compound & space group & case & experiment & theory & remark & result \\
\hline
Hf6AlN & R-3 & (11-20) surface, 8.3 Å film & - & PBEsol & - & WF 3.69 eV \\
Nb6WZn & I4/mmm, No. 139 & neutral W vacancy, 32-atom cell & - & r²SCAN & - & density of states N(E) averaged over approximately E_F ± 0.4 eV 0.990 states/eV per atom \\
TiMo5IrAg & Pmm2 & - & - & HSE06 & - & density of states N(E) averaged over approximately E_F ± 0.4 eV 0.710 states/eV per atom \\
AgGe3La2Zn4 & C222, No. 21 & Ge-site Al (4-fold site), 1 in 9 & - & PBEsol & - & density of states N(E) averaged over approximately E_F ± 0.4 eV 0.320 states/eV per atom \\
Ti4In3 & - & (0001) film, about 12 Å thick ({0001} on the underlying hexagonal axes) & - & PBEsol+DMFT & - & maximum PM-phase persistent d-shell moment 0.624 μ_B; largest unscreened (instantaneous) d-shell local moment 1.792 μ_B; quasiparticle mass enhancement 1.404 \\
CdCu2Se4Si & Pmn2_1, No. 31 & - & - & HSE06 & - & calculated maximum gap around the Fermi energy 1.583 eV; calculated energy separation between the highest filled and lowest empty states 1.583 eV \\
Mn2GeI6 & P-31m & sheet, 2 layers & - & rVV10 & not the ground state & cleaving energy 0.30 J/m^2 \\
AuCu2Rh & P4/mmm, No. 123 & (110) facet, 3.9 Å film & - & LDA & doubtful & WF 5.38 eV \\
B7Mg & C2/m, No. 12 & - & B7Mg (Imma): band gap = 1.9 eV (single crystal, UV-vis spectroscopy) & HSE06 & - & calculated maximum gap around the Fermi energy 2.168 eV; calculated energy separation between the highest filled and lowest empty states 2.168 eV \\
GeTe2 & I-42d, No. 122 & (110) facet, 20.5 Å film & - & LDA & - & conduction band minimum below the vacuum level 4.89 eV \\
As4Cd2Ge & Pnma, No. 62 & As-site Mn (4-fold site), 1 in 16 & - & HSE06 & doubtful: it includes the strain energy of another functional's geometry & substitution energy 2.21 eV \\
AsC2Hf4Te & P-6m2, No. 187 & - & - & HSE06 & - & density of states N(E) averaged over approximately E_F ± 0.4 eV 0.240 states/eV per atom \\
ordered In0.5Al0.5Se0.875S0.125 & Pm, No. 6 & - & - & r2SCAN+rVV10 & - & atomic volume 26.6 Å³/atom \\
BaIn2Te4 & I422, No. 97 & (100) facet, 16.9 Å film & - & LDA & doubtful: it includes the strain energy of another functional's geometry & γ_surf 0.29 J/m^2 \\
C5GeSi6 & Pm, No. 6 & C-site N (site 3 of 5), 1 in 10 & - & LDA & - & density of states N(E) averaged over approximately E_F ± 0.4 eV 0.121 states/eV per atom \\
BiCsSTe & R3m, No. 160 & - & - & r²SCAN & - & C44 19.38 GPa; polycrystalline Poisson's ratio ν (Hill average) 0.275; longitudinal sound speed in the polycrystalline material 3.061 km/s; polycrystalline transverse sound velocity 1.706 km/s; elastic-constant Debye temperature T_D 171.7 K \\
MgSn5Te6 & C2/m, No. 12 & - & - & PBEsol & - & bulk modulus 47 GPa \\
NbNi2 & - & film with its surfaces parallel to the (001) planes, about 11 Å thick (on the ordered crystal's own axes), with W for the outermost Nb & - & PBEsol & - & density of states N(E) averaged over approximately E_F ± 0.2 eV 0.826 states/eV per atom \\
Mg3MnN3 & P3 & neutral Mn-on-Mg antisite, 42-atom cell & - & MGGAC & - & total magnetic moment per cell 5 μ_B; maximum atom-resolved spin moment 4.009 μ_B \\
mitrofanovite Pt3Te4 & R-3m, No. 166 & - & - & vdW-DF3-opt2 & - & density of states N(E) averaged over approximately E_F ± 0.4 eV 0.346 states/eV per atom \\
NScZr & P3m1, No. 156 & - & - & rVV10 & - & density of states N(E) averaged over approximately E_F ± 0.4 eV 0.785 states/eV per atom \\
ordered Sr0.5Ca0.5GeN & P2_1/m, No. 11 & - & - & PBEsol & - & density of states N(E) averaged over approximately E_F ± 0.4 eV 0.186 states/eV per atom \\
PtB & - & (11-20) film, about 9 Å thick, with Pd for the outermost Pt & - & PBEsol & - & calculated band gap 0.00 eV \\
InN4Sc2Y & Pmmm, No. 47 & In-site Ga, 1 in 4 & - & HSE06 & - & calculated maximum gap around the Fermi energy 1.726 eV; calculated energy separation between the highest filled and lowest empty states 1.726 eV \\
Cu2MoCl6 & R-3 & - & - & r2SCAN+D3(BJ) & - & atomic volume 21.4 Å³/atom \\
ordered W0.25Mo0.75S1.75Te0.25 & Pm, No. 6 & Mo-site Bi (site 2 of 3), 1 in 12 & - & r2SCAN+D3(BJ) & doubtful: the moment doesn't fit the electron count, so bands are partly filled on this k-mesh & total magnetic moment per cell 0.783 μ_B; maximum atom-resolved spin moment 0.113 μ_B \\
HfS3Se3Sn2 & - & neutral antisite Sn on the S sublattice (next to 3 Sn) in a sheet, 27-atom cell & - & HSE06 & doubtful & conduction band minimum below the vacuum level 5.05 eV \\
rhombohedral GaLaO3 & R-3c, No. 167 & - & GaLaO3 (Pnma): band gap = 4.4 eV & HSE03 & - & calculated maximum gap around the Fermi energy 5.226 eV; calculated energy separation between the highest filled and lowest empty states 5.226 eV \\
As2CoLaNi & I-4m2, No. 119 & (100) facet, 8.1 Å film & - & HISS & - & density of states N(E) averaged over approximately E_F ± 0.2 eV 0.243 states/eV per atom; spin polarization near the Fermi level 41.81 %; maximum atom-resolved spin moment 1.809 μ_B \\
CoIrRu & I4mm, No. 107 & neutral Co vacancy, 27-atom cell & - & r²SCAN & doubtful & total magnetic moment per cell 16.67 μ_B \\
IrRu3 & P-6m2, No. 187 & (11-20) facet, 8.1 Å film & - & PBEsol & - & WF 4.66 eV \\
Au2Pd6Pt & C2/m, No. 12 & (100) facet, 12.5 Å film & - & PBEsol & - & γ_surf 1.81 J/m^2 \\